## monoclinic Co₂Pt₂GeSi₃ (Pm)
SevenNet-l3i5 (machine-learned potential) results
remark: without LO-TO splitting
highest-frequency Γ mode without LO–TO splitting: 370 cm^-1

## tetragonal Ca₂AuGaO₄ (P4/mmm)
WC results
electronic density of states near the Fermi level (within about 0.2 eV): 0.147 states/eV per atom

## triclinic SbAsTa₂O₈ (P1)
GLLB-SC results
hole effective mass m_h* harmonically averaged over directions: 1.360 m₀

## GaAlBP3 (C2221)
PBE results
CBM effective mass: 0.35 m₀

## SnHfSi2O8 (P2/m), Pm order with 67% unlike pairs
r²SCAN results
density: 6.676 g/cm3
mean nearest-neighbour distance: 1.838 Å

## orthorhombic Ag₅CuSn₂ (Pmm2)
MACE-MPA-0 (machine-learned potential) results
mean atomic volume: 18.6 Å^3/atom

## trigonal Ta₂Ag (P3̄m1)
EAM (force field) results
remark: doubtful: it relaxed to a cell whose proportions differ from the given one's by over 8%
softest optical mode frequency at q = 0 (negative if unstable): 78.51 cm^-1

## trigonal W₃VS₇Se (P3m1), +1.2% biaxial strain in the (0001) plane
PBE+D3(BJ) results
ε_⊥ (normal to the (0001) plane): -0.369 %

## trigonal W₂Mo₂Se₇Te (P3m1)
rev-vdW-DF2 results
formation energy: -0.54 eV atom⁻¹

## tetragonal GeO₂ (germania) (I4₁/amd)
GLLB-SC results
calculated band gap E_g: 4.53 eV
experiment: GeO2 (rutile, P42/mnm): band gap 4.68 eV (10 K, optical absorption)

## cubic CuAl₂O₄ (copper aluminate) (Fd3̄m)
PBEsol results
remark: not the ground state
mean atomic volume: 9.4 Å^3/atom
experiment: volume 9.33 Å³/atom (diffraction)

## trigonal PbSi₅Ge₆ (P3m1), -2% uniaxial strain along [0001]
SevenNet-l3i5 (machine-learned potential) results
strain energy E_s: 2.303 meV/atom
applied uniaxial stress (σ > 0 for tension): -1.565 GPa

## Zn4P2S (P4/mmm)
PBE+D3 results
remark: doubtful
electronic density of states near the Fermi level (within about 0.2 eV): 0.285 states/eV per atom

## rhombohedral GeSnBr₂I₂ (R3m), +2.4% uniaxial strain along [1-100]
PBE results
remark: doubtful
hole effective mass m_h* harmonically averaged over directions: 2.369 m₀

## MgZnO2 (R-3m), -2.4% uniaxial strain along [1-100], other dimensions held
PBEsol results
mean nearest-neighbour distance: 2.078 Å
shortest O–X distance (X in the first shell): 2.069 Å
d_max from O to its first coordination shell: 2.136 Å

## SnSi2 (Imm2)
PET-OMAD-S (machine-learned potential) results
mean atomic volume: 24.3 Å^3/atom

## trigonal Ba₂TiVS₆ (P3̄m1)
PBEsol results
magnetic moment per atom: 0.03 μB/atom

## orthorhombic In₃PAsSb (Imm2)
PET-MAD-S 1.6+D3(BJ) (machine-learned potential) results
incompressibility: 56 GPa

## orthorhombic Pb₃ZrTi₂O₉ (Pmm2), +3% biaxial strain in the (010) plane
GLLB-SC results
remark: doubtful
CBM effective mass: 1.66 m₀

## orthorhombic BiSbO₄ (bismuth antimonate) (Cmmm)
r²SCAN results
calculated direct gap E_g,dir: 2.397 eV

## W2MoS3Se3, sheet, +3.6% uniaxial strain in its plane, at right angles to a shortest lattice vector
GLLB-SC results
calculated band gap E_g: 1.89 eV

## tetragonal TiVO₄ (I4̄m2), started as Imm2
r²SCAN results
electronic density of states near the Fermi level (within about 0.4 eV): 0.419 states/eV per atom
spin polarization near the Fermi level: 98.71 %
maximum local spin moment: 0.832 μB

## tetragonal NdMn₂Si₃ (I4/mmm)
PBE results
cell length a: 3.998 Å
c-axis length: 25.45 Å

## 2H-cuprous aluminate (P6₃/mmc)
MS2 results
calculated direct gap E_g,dir: 2.385 eV

## trigonal In₂Ga₃YN₆ (P3m1), -1.5% biaxial strain in the (0001) plane
PBEsol results
calculated direct gap E_g,dir: 0.552 eV

## tetragonal FeCo₂Ni (P4/mmm), +1% biaxial strain in the (100) plane
EAM (force field) results
strain energy E_s: 0.646 meV/atom
direction-averaged in-plane stress σ_ip (positive for tension): 0.951 GPa

## tetragonal SrCaHf₂O₆ (P4/mmm)
vdW-DF-cx results
calculated band gap E_g: 3.65 eV

## tetragonal Co₃Pt₂Cu₃ (P4̄m2), +2.25% uniaxial strain along [001]
PBEsol results
cell length a: 3.611 Å
c-axis length: 7.436 Å
density: 12.98 g/cm3
mean nearest-neighbour distance: 2.553 Å
shortest Pt–X distance (X in the first shell): 2.553 Å
d_max from Pt to its first coordination shell: 2.626 Å

## rhombohedral Co₂Cu₃Al₂ (R3m)
EAM (force field) results
mean atomic volume: 12.9 Å^3/atom

## tetragonal Al₂GaN₃ (I4/mmm)
PET-OMat-S (machine-learned potential) results
elastic constant C44: 241.7 GPa
ν_H: 0.223
longitudinal wave speed c_L in a polycrystal: 9.612 km s⁻¹
transverse sound velocity v_t of the polycrystalline aggregate: 5.741 km s⁻¹
θ_D from the mean sound velocity: 914.2 K

## tetragonal Cu₃VO₄ (copper(I) vanadate) (I4̄2m), at 4 GPa
PBE results
calculated direct gap E_g,dir: 0.295 eV
experiment: Cu3VO4 (I-42m): optical gap 1.17 eV (roughly, at an unstated temperature, by diffuse reflectance, on a powder)

## NbAs (P-6m2)
PBE results
electronic density of states near the Fermi level (within about 0.2 eV): 0.211 states/eV per atom
Hill-averaged shear modulus G_H: 98.06 GPa
polycrystalline Young's modulus (Hill): 244.2 GPa
elastic constant C11: 224.2 GPa
elastic constant C12: 91.37 GPa
elastic constant C13: 131.0 GPa